{"formula": "Ni3Ge", "sg": "I4/mmm", "case": "(100) surface, 3.6 Å film", "xc": "WC", "remark": "doubtful: it includes the strain energy of another functional's geometry", "surface energy [J m⁻²]": 2.1}
{"formula": "ordered Zr2Ga0.5Al0.5", "sg": "P4/mcc", "xc": "SCAN+rVV10", "density of states within about 0.4 eV of the Fermi energy [states/eV per atom]": 1.087}
{"formula": "Sc2CrF8", "sg": "C2/m", "case": "(110) surface, 15.3 Å film", "xc": "HISS", "conduction band minimum below the vacuum level [eV]": 3.1}
{"formula": "Cs2CaI4", "sg": "I4/mmm", "xc": "PET-MAD-S 1.6 (machine-learned potential)", "mean atomic volume [Å3/atom]": 52}
{"formula": "CoPt4Cu5", "sg": "P-1", "xc": "GGA-PBEsol", "magnetic moment per atom [μB/atom]": 0.3}
{"formula": "PtNi8", "sg": "I4/mmm", "case": "(100) surface, 7.5 Å film", "xc": "PBEsol+DMFT", "largest persistent d-electron local moment in the paramagnet [Bohr magnetons]": 0.685, "largest instantaneous d-shell magnetic moment [Bohr magnetons]": 1.050, "m*/m_band": 2.899}
{"formula": "(10-10)-oriented Ag2CrO2 surface", "sg": "P-3m1", "case": "10.1 Å film", "xc": "HSE", "remark": "doubtful: it includes the strain energy of another functional's geometry", "surface energy [J m⁻²]": 1.0}
{"formula": "Ga2Te5 (digallium pentatelluride)", "sg": "I4/m", "case": "substitutional Sn impurity at the Te site (SnTe) (4-fold site), 1 in 20", "xc": "r2SCAN+rVV10", "computed largest energy gap near the Fermi level [eV]": 1.034, "computed E_gap (HOMO-LUMO) [eV]": 1.034, "expt.": "Ga2Te5 (I4/m): smallest direct gap = 1.36 eV (film, optical absorption corrected for scattering)"}
{"formula": "MgCdZn4O6", "case": "(100) film, about 13 Å thick ({001} on the underlying tetragonal axes), with Ni for the outermost Zn", "xc": "r²SCAN", "highest spin moment of any atom [Bohr magnetons]": 1.680}
{"formula": "RbNiBr3", "sg": "P63/mmc", "case": "(10-10) surface, 6.3 Å film", "xc": "WC", "remark": "not the ground state; doubtful: it includes the strain energy of another functional's geometry", "surface energy [J m⁻²]": 0.1}
{"formula": "Ir3CoSi2", "sg": "Pmc21", "xc": "GGA-PBEsol", "wavenumber of the lowest-lying optical phonon at the Brillouin zone centre (negative if imaginary) [cm-1]": 88.40}
{"formula": "Co5Pd4Ni3", "sg": "Cm", "case": "neutral Co-on-Pd antisite (next to 4 Co, 2 Ni and 6 Pd), 36-atom cell", "xc": "GGA-PBEsol", "average outward breathing displacement of the defect's nearest neighbours [angstrom]": -0.047, "maximum host-atom displacement [angstrom]": 0.130}
{"formula": "MnAu12Ag3", "sg": "P4/mmm", "xc": "PBEsol+DMFT", "remark": "doubtful: differences from other cells or methods may come from unequal k-meshes, smearings or other settings", "largest persistent d-electron local moment in the paramagnet [Bohr magnetons]": 3.895, "largest instantaneous d-shell magnetic moment [Bohr magnetons]": 3.965}
{"formula": "Sr3CaAl8", "sg": "R3m", "case": "K substituting for Sr (next to 12 Al, 3 Ca and 1 Sr), 1 in 12", "xc": "GGA-PBEsol", "remark": "doubtful", "substitution energy E_sub [eV]": 1.4}
{"formula": "MgSn5", "sg": "P-62m", "xc": "r²SCAN", "remark": "doubtful", "density of states within about 0.4 eV of the Fermi energy [states/eV per atom]": 0.468}
{"formula": "TaSn2PtSe8", "sg": "P3m1", "case": "substitutional Ga impurity at the Sn site (GaSn) (site 2 of 2), 12.5% Ga", "xc": "rev-vdW-DF2", "density of states within about 0.4 eV of the Fermi energy [states/eV per atom]": 0.342}
{"formula": "(100)-oriented CaO3 surface", "sg": "Aea2", "case": "11.3 Å film", "xc": "BEEF-vdW", "conduction band minimum below the vacuum level [eV]": 2.4}
{"formula": "Pd3NiSe4", "sg": "P42/m", "case": "neutral Ni vacancy, 32-atom cell", "xc": "r²SCAN", "average outward breathing displacement of the defect's nearest neighbours [angstrom]": -0.010, "maximum host-atom displacement [angstrom]": 0.056}
{"formula": "MgScPt", "case": "(001) film, about 8 Å thick (on the ordered crystal's own axes), with Ti for the outermost Sc", "xc": "r²SCAN", "density of states within about 0.2 eV of the Fermi energy [states/eV per atom]": 0.840}
{"formula": "TaMoSe3Te", "sg": "Cm", "case": "nanosheet, 1 layer", "xc": "rVV10", "cleaving energy [J m⁻²]": 0.4}
{"formula": "Ge2C", "sg": "I-4m2", "xc": "r²SCAN", "remark": "doubtful: the average over energy may be far from the value at the Fermi level itself, and can even change the other way", "density of states within about 0.4 eV of the Fermi energy [states/eV per atom]": 0.058}
{"formula": "YCo4Sn6", "sg": "I-42m", "case": "(001) surface, 13.9 Å film", "xc": "OFR2", "remark": "doubtful: it includes the strain energy of another functional's geometry", "surface energy [J m⁻²]": 1.1}
{"formula": "LiCd2GaSe4", "sg": "I-42m", "xc": "MACE-MPA-0 (machine-learned potential)", "mean atomic volume [Å3/atom]": 27}
{"formula": "(010)-oriented Pd2Au3Sn2 surface", "sg": "C2/m", "case": "3.5 Å film", "xc": "PET-OMat-S (machine-learned potential)", "surface energy [J m⁻²]": 0.8}